Mo3Sb7 (Im-3m)
functional: BEEF-vdW
Mo spin magnetic moment ms: 0.00 Bohr magnetons

C15 ScIr2
functional: vdW-DF3-opt2
mean atomic volume: 16.6 Å³ per atom
lab value: volume = 16.53 Å³/atom (diffraction)

Sm2O3 (C2/m), on the r2SCAN structure
functional: LC-ωPBE
remark: 4f levels left out
theoretical energy gap: 10.72 eV
lab value: Sm2O3 (B-form, C2/m): optical gap = 5.04 eV (film, 298 K, UV absorption edge)

double perovskite Cs2NaBiCl6, geometry optimized at the r²SCAN+rVV10 level
functional: PBE0
theoretical energy gap: 5.39 eV
lab value: optical gap = 3.1 eV (powder, diffuse reflectance)

A15 Nb3Al (Pm-3n)
functional: hybrid DFT (HSE06)
lattice parameter a: 5.167 Å
lab value: a = 5.187 Å (Cr3Si type, as cast)

K3NaSn3Se8 (P4/nbm)
functional: RPBE
ΔEf: -0.76 eV atom⁻¹

Pt2Al3 (P-3m1)
functional: MS2
ΔEf: -0.99 eV atom⁻¹
lab value: formation enthalpy = -475 kJ/mol (quoted from the de Boer and Pretorius compilations)

ilmenite NiTiO3 (R-3)
functional: r2SCAN+U
remark: with HSE06's ε∞
highest phonon frequency as q → 0 including the nonanalytic term: 788 cm^-1

cubic RbBH4 (F-43m)
functional: revPBE+D3
stiffness matrix element C33: 31.9 GPa
stiffness matrix element C44: 4.7 GPa
stiffness matrix element C66: 4.7 GPa

Fe3Al2Si4 (Cmcm)
functional: DFT (r2SCAN)
theoretical energy gap: 0.00 eV

FeOCl (Pmmn)
functional: HSE06+D3
bulk modulus B: 42 GPa
lab value: bulk modulus = 45 GPa (FeOCl type, 6 K, XRD equation of state)

inyoite (CaB3O3(OH)5·4H2O)
functional: optB88-vdW
remark: it relaxed far from the starting structure
isotropic shear modulus: 15.8 GPa
aggregate Young's modulus: 41.3 GPa
isotropic Poisson's ratio: 0.303
stiffness matrix element C11: 64.5 GPa
stiffness matrix element C12: 21.5 GPa
stiffness matrix element C13: 20.8 GPa

Sb2O5 (C2/c)
functional: r2SCAN+D3
theoretical direct band gap: 1.47 eV

zero-dimensional perovskite Cs4PbBr6 (R-3c)
functional: hybrid DFT (HSE06)
remark: the highest polar mode's
zone-center transverse-optic mode frequency ωTO: 99.8 cm^-1

wurtzite ZnS
functional: vdW-DF2
stiffness matrix element C33: 118 GPa
stiffness matrix element C44: 24.9 GPa
stiffness matrix element C66: 29.1 GPa
lab value: C33 = 140 GPa (single crystal, ultrasonic), C44 = 28.6 GPa, C66 = 32.4 GPa

NaCl-type LaTe
functional: DFT (PBEsol)
mean atomic volume: 32.6 Å³ per atom
lab value: volume = 32.91 Å³/atom (diffraction)

neighborite (NaMgF3)
functional: r2SCANh
mean atomic volume: 11.0 Å³ per atom
lab value: volume = 11.29 Å³/atom (300 K, diffraction)

TiOBr (Pmmn)
functional: B3LYP
remark: it relaxed far from the starting structure
theoretical energy gap: 2.44 eV
lab value: optical gap = 2.0 eV (roughly, between 4 and 300 K, by optical transmittance, on a single crystal)

hexagonal close-packed Y
functional: revTPSS
lattice parameter a: 3.634 Å
unit-cell parameter c: 5.646 Å
lab value: a = 3.648, c = 5.732 Å (hcp)

hexagonal WC
functional: optB86b-vdW
ΔEf: -0.23 eV atom⁻¹
lab value: formation enthalpy = -41 kJ/mol, or -0.212 eV/atom (hexagonal)

zinc-blende AlP (F-43m)
functional: BLYP
stiffness matrix element C33: 122 GPa
stiffness matrix element C44: 63.0 GPa
stiffness matrix element C66: 63.0 GPa

K2B4O7 (P-1)
functional: DFT (PBE)
mean atomic volume: 12.5 Å³ per atom
lab value: volume = 11.92 Å³/atom (diffraction)

MgBr2 (P-3m1)
functional: r2SCAN+D4
lattice parameter a: 3.836 Å
unit-cell parameter c: 6.342 Å
lab value: a = 3.81, c = 6.26 Å (CdI2 type)

sillenite Bi12GeO20
functional: DFT (PBE)
bulk modulus B: 50 GPa
lab value: bulk modulus = 63.3 GPa